MACE-MPA-0 (machine-learned potential) gives LaMnSi<sub>2</sub> (Cmcm) a V/N of 19.0 A^3/atom. As measured, LaMnSi2 (Cmcm) has a volume of 18.86 Å³/atom (293 K, diffraction).